AsCaMg$_2$P in P$\bar{3}$m1, (2+2) SL by DFT (PBEsol) => theoretical band gap E$_g$ 1.2 eV
YScIn2N4 in P4/mmm, +2.4% biaxial strain in the (001) plane by DFT (PBEsol) (remark: doubtful) => lowest optical phonon frequency at Γ (imaginary shown as negative) -168.1 cm⁻¹
MgRh$_2$ in Fd$\bar{3}$m by PET-OMat-S (machine-learned potential) => bulk modulus 156 GPa
L10 AuCu, uniaxial [110] strain of +1% by EAM (force field) => V/N 14 Å³ per atom; vs experiment: unstrained AuCu (P4/mmm): volume = 14.39 Å³/atom (diffraction)
B$_2$CaSe$_4$ in Cccm by DFT (PBEsol) => Debye temperature from elastic constants 306.1 K
MoSi$_4$Ti$_2$W in Pmm2 by HISS => density of electronic states g(E) within roughly 0.2 eV on either side of the Fermi level 0.364 states/eV per atom
N$_2$Sc$_3$ in P$\bar{3}$m1, (0001) in-plane biaxial strain of +1% by DFT (r2SCAN) => lowest optical phonon frequency at Γ (imaginary shown as negative) 150.0 cm⁻¹
CNNb$_2$Zr$_2$ in P3m1 by DFT (r2SCAN) => formation energy -0.9 eV/atom